First-principles data

DFT-r2SCAN gives the (10-10) surface of hexagonal B3 Ir1 Re6 (space group P63mc) a work function φ of 4.64 eV.
Boltzmann equation in PET-MAD, on a structure that the potential relaxed and DFT didn't gives orthorhombic O2 Sn1 (space group Pbcn) (temperature: 300) a relative weight of the Wigner coherence term in κ_lat at 300 K (BTE with an ML interatomic potential) of 0.98 %, a τ_4ph⁻¹/τ_tot⁻¹ for heat-carrying phonons at T = 300 K (machine-learned potential, Boltzmann equation) of 2.4 %, a phonon MFP at 50% of cumulative κL at 300 K from the Boltzmann transport equation with an MLIP of 98.2 nm, a lattice thermal conductivity κa at 300 K (Boltzmann transport, ML potential) of 27.20 W/m-K, a bb component of the lattice thermal conductivity tensor at 300 K (BTE with MLIP force constants) of 25.23 W/m-K and a lattice thermal conductivity along [001] at 300 K obtained by solving the BTE with MLIP force constants of 31.15 W/m-K. As measured, O2 Sn1 (P42/mnm) has a thermal conductivity of 98 W/(m K) (along c, 300 K). As measured, O2 Sn1 (rutile, P42/mnm) has a thermal conductivity of 55 W/(m K) (in the basal plane).
DFT-r2SCAN gives orthorhombic Ca1 O9 Pb1 Sr1 Zr3 (space group Pnma) a G of 84 GPa and an E of 214 GPa.
DFT-r2SCAN gives rhombohedral N4 O1 Ti5 (space group R-3m) (spin-orbit: if heavy) a logarithmic moment ω_log of the Eliashberg spectral function at the r2SCAN level, after any spin-orbit correction of 23.3 meV, a clean-limit London penetration depth (r2SCAN, with any spin-orbit correction) of 49 nm, a clean-limit coherence length (r2SCAN, with any SOC correction) of 11 nm, a r2SCAN pairing gap variation over the Fermi surface, with spin-orbit correction if any of 37 %, a λ × mean-squared phonon energy from r2SCAN (SOC correction included, if any) of 1382 meV² and a Jd (clean limit) of 373 MA/cm².
r2SCAN+rVV10 gives AgBS2 (space group R3c) a magnetic moment of 0.00 μB per atom.
r2SCAN+rVV10 gives the (213) surface of tetragonal Au2 Ba1 Bi2 (space group I4/mmm) a work function φ of 3.52 eV.
DFT-PBEsol predicts that the (311) surface of cubic B1 Ru6 Zr2 (space group Fm-3m) has a surface energy σ of 2.87 J m⁻².
DFT-r2SCAN gives orthorhombic Ac1 La2 O12 Ta3 (space group Cmc21) a magnetic moment of 0.00 μB per atom.
DFT-r2SCAN gives cubic Mg1 S4 Zn3 (space group P-43m) a G of 30 GPa and an E of 80 GPa.
r2SCAN with the gap of HSE06, with independent particles gives orthorhombic Ca1 Ge1 N2 (space group Pca21) a film k at 193 nm of 1.08 and a 193 nm refractive index (RI) of the film of 2.61.
Boltzmann equation in r2SCAN gives tetragonal O3 Pd1 Zn2 (space group P-4m2) (temperature: 300) a mean fractional phonon linewidth at T = 300 K from r²SCAN Boltzmann transport calculations of 0.62 % and a proportion of κL due to wave-like phonon tunnelling at 300 K (Boltzmann equation, r2SCAN) of 1.49 %.
DFT-r2SCAN gives the (113) surface of tetragonal As1 Pt5 Zn1 (space group P4/mmm) a work function φ of 5.22 eV.